DFT results

When rhombohedral Ag₆SeF₁₂ (space group No. 148) is calculated with DFT (r2SCAN), the site moments (Ag) is 0.21 μB. We ran DFT (r2SCAN) on tetragonal CrMnIr₄Ga₂ (space group No. 123) and found that its site moments (Mn) is 3.83 μB and its site moments (Ir) is 0.22 μB. We ran DFT (r2SCAN) on La2NiAuN (space group P4/mmm) and found that its site moments (Ni) is 0.44 μB, its site moments (Au) is 0.03 μB and its site moments (N) is 0.13 μB. When tetragonal Fe₃Rh₄Ga (space group No. 123) is calculated with DFT (r2SCAN), the site moments (Rh) is 0.85 μB and the site moments (Ga) is -0.03 μB. We ran r2SCAN+U on orthorhombic TiNbO₄ (space group No. 65) and found that its site moments (Ti) is 0.46 μB and its site moments (Nb) is 0.21 μB. When monoclinic Ce₃NCl₃ (space group No. 11) is calculated with DFT (r2SCAN), the site moments (N) is -0.06 μB. When tetragonal YMg₃₀VO₃₂ (space group No. 123) is calculated with r2SCAN+U, the site moments (V) is 2.24 μB. When cubic Sr₂Pt₃O₉ (space group No. 197) is calculated with DFT (r2SCAN), the site moments (Pt) is 0.25 μB. We ran r2SCAN+U on β-sodium titanium pyrophosphate and found that its site moments (Ti) is 0.73 μB. We ran DFT (r2SCAN) on Ni2MnIn (space group I4/mmm) and found that its site moments (Ni) is 0.58 μB, its site moments (Mn) is 3.84 μB and its site moments (In) is -0.03 μB. Experimentally, Ni2MnIn (Fm-3m) has an ordered moment of 0.34 μB (for Ni, 15 K, XMCD) and an ordered moment of 3.7 μB (for Mn, 15 K, XMCD). We ran DFT (r2SCAN) on tetragonal Rh₂NbSn (space group No. 139) and found that its site moments (Rh) is 0.16 μB and its site moments (Nb) is 0.20 μB. When SrAg2NiF6 (space group P21/c) is calculated with r2SCAN+U, the site moments (Ni) is 1.75 μB.